DFT results

SnGe5Si2 (space group P3m1) was studied in RPBE, where its density of states within about 0.2 eV of the Fermi level equals 0.067 states/eV per atom.

Within GGA-PBE, silica (space group #180) (+2% equibiaxial strain in (11-20)) is found to have a calculated smallest direct gap of 5.439 eV. Experiment gives unstrained SiO2 (P42/mnm) an optical gap of 8.75 eV (single crystal, 290 K, optical absorption threshold).

NaLiCu2Se2 (space group Immm) (-2% biaxial strain in the (001) plane) was studied in GGA-PBEsol, where its lattice constant a equals 5.371 Å, its lattice constant b equals 9.913 Å, its lattice constant c equals 11.02 Å, its density equals 3.566 g/cm³, its mean distance to the nearest neighbour equals 2.388 Å and its shortest distance from Cu to its first shell of neighbours equals 2.245 Å.

ordered Sc0.75In0.25N (space group #11) was studied in GGA-PBE, where its energy relative to the P2/m order equals -6.429 meV/atom.

Within GGA-PBE, an ultrathin sheet of germanium selenide (lattice parameters set to SnSe values) is found to have an ionization energy of 5.3 eV.

Within PET-OMat-S (machine-learned potential), TiVC2 (space group #187) is found to have a volume of 11 Å³/atom.

Ga2In4P3As3 (space group #8) was studied in r²SCAN, where its volume equals 25 Å³/atom.

Within Stillinger-Weber (force field), Cd3Zn5S5Se3 (space group Cm) (+0.8% uniaxial strain along [010]) is found to have a volume of 23 Å³/atom.

Rb3BrI2 (space group #164) (lattice parameters set to K3BrI2 values) was studied in WC, where its mean electron mass equals 0.32 m_e.

D022 Pd3Nb (-0.8% equibiaxial strain in (100)) was studied in PET-OMat-S (machine-learned potential), where its volume equals 16 Å³/atom. In the lab, unstrained Pd3Nb (I4/mmm) shows a volume of 14.90 Å³/atom (diffraction).

Within PET-MAD-S 1.6 (machine-learned potential), B3 aluminum antimonide (+3% equibiaxial strain in (001)) is found to have a volume of 30 Å³/atom. Experiment gives unstrained AlSb (F-43m) a volume of 28.86 Å³/atom (diffraction).

Within GGA-PBE, CdRuPSb (space group R3m) (on the lattice of CdRuPAs) is found to have a mean distance to the nearest neighbour of 2.355 Å and a mean distance from the Sb site to its first shell of neighbours of 2.518 Å.

Within GGA-PBE, α-vanadium pentoxide (space group #59) (+1.5% equibiaxial strain in (100)) is found to have a hole mass (harmonic mean over directions) of 4.375 m_e, an energy relative to the unstrained cell of 1.526 meV/atom and a mean in-plane stress, positive in tension of 1.150 GPa.

Within rev-vdW-DF2, MoReSe4 (space group P-6m2) (at 3 GPa) is found to have a density of states within about 0.2 eV of the Fermi level of 0.537 states/eV per atom.

Within GGA-PBE, Ni5CuFe2 (space group #47) (+0.5% equibiaxial strain in (001)) is found to have a density of states within about 0.2 eV of the Fermi level of 0.767 states/eV per atom, a spin polarisation near the Fermi level of -54.83 %, a largest spin moment on one atom of 2.920 μB, an energy relative to the unstrained cell of 0.356 meV/atom and a mean in-plane stress, positive in tension of 1.056 GPa.

Within r2SCAN0, Ba2PbSnO6 (space group Fm-3m) is found to have a calculated smallest direct gap of 2.021 eV.

iron monosilicide (space group #198) (lattice parameters set to RuSi values) was studied in PET-OMat-S (machine-learned potential) (remark: without LO-TO splitting), where its top optical phonon equals 353 cm-1. Experimentally, unstrained FeSi (cubic B20, P213) has a highest zone-centre phonon of 454 cm⁻¹ (single crystal, 4 K, far-infrared reflectivity).

Within SevenNet-0 (machine-learned potential), Zn2CdMgO4 (space group #156) (P3m1 ordering, 10% unlike pairs) is found to have an energy relative to the P3m1 order with 40% unlike pairs of 4.670 meV/atom.

A sheet of HfSTe (-1.2% biaxial strain in its plane) was studied in PET-MAD-S 1.6 (machine-learned potential), where its lowest optical phonon at the zone centre (negative if imaginary) equals 95.68 cm⁻¹.

Within MACE-MPA-0 (machine-learned potential), GaInY2O6 (space group #146) is found to have a shear modulus (Hill average) of 54.71 GPa, a Young's modulus (Hill average) of 146.1 GPa, an elastic constant C11 of 252.3 GPa, an elastic constant C12 of 136.8 GPa, an elastic constant C13 of 93.64 GPa and an elastic constant C33 of 201.3 GPa.

Within r2SCAN+D3(BJ), AlGa2Sb3 (space group #156) is found to have a hole mass (harmonic mean over directions) of 0.110 m_e.

Within GGA-PBE, Hf2GeSiO8 (space group #5) (remark: doubtful: it includes the strain energy of another functional's geometry) is found to have an energy of formation of -2.7 eV/atom.

Within PBE0, Bi3Sb5 (space group #160) (+1.5% equibiaxial strain in (0001)) (remark: doubtful: the k-points may have missed a band edge, or a crossing of bands) is found to have a calculated band gap of 1.0 eV.

Within GGA-PBE, aluminum monoxycarbide (space group #160) (lattice parameters set to Ga2CO values) is found to have a lowest optical phonon at the zone centre (negative if imaginary) of 180.2 cm⁻¹.

Within GGA-PBEsol, LiBaP (space group P-6m2) (on the lattice of LiBaAs) is found to have a calculated band gap of 0.6 eV.

ordered Ge0.5Si0.5O2 (space group #65) (under uniaxial strain of +2% in the [100] direction, other dimensions fixed) was studied in LDA, where its energy relative to the unstrained cell equals 5.652 meV/atom and its uniaxial stress, positive in tension equals 11.06 GPa.

Within GGA-PBE, Hg5Sn (space group R32) (+1.5% uniaxial strain along [0001]) is found to have a calculated band gap of 0.0 eV.

calcium disilicide (space group #62) (lattice parameters set to BaSi2 values) was studied in HSE06@PBE, where its calculated smallest direct gap equals 1.629 eV.

Within r²SCAN, VTiO4 (space group #119) (starting structure Pmn2_1) is found to have a largest spin moment on one atom of 0.833 μB.

Within r2SCAN+rVV10, Pb2Pd (space group I4/mmm) (remark: doubtful: differences from other cells or methods may come from unequal k-meshes, smearings or other settings) is found to have a lowest optical phonon at the zone centre (negative if imaginary) of 46.37 cm⁻¹.

BiAg3 (space group #221) was studied in WC (remark: without LO-TO splitting), where its top optical phonon equals 140 cm-1.

Within GGA-PBE, ε-SnAg3 (+4.5% equibiaxial strain in (010)) is found to have a volume of 20 Å³/atom. In experiments on unstrained SnAg3 (Pmmn), the volume is 18.49 Å³/atom (diffraction).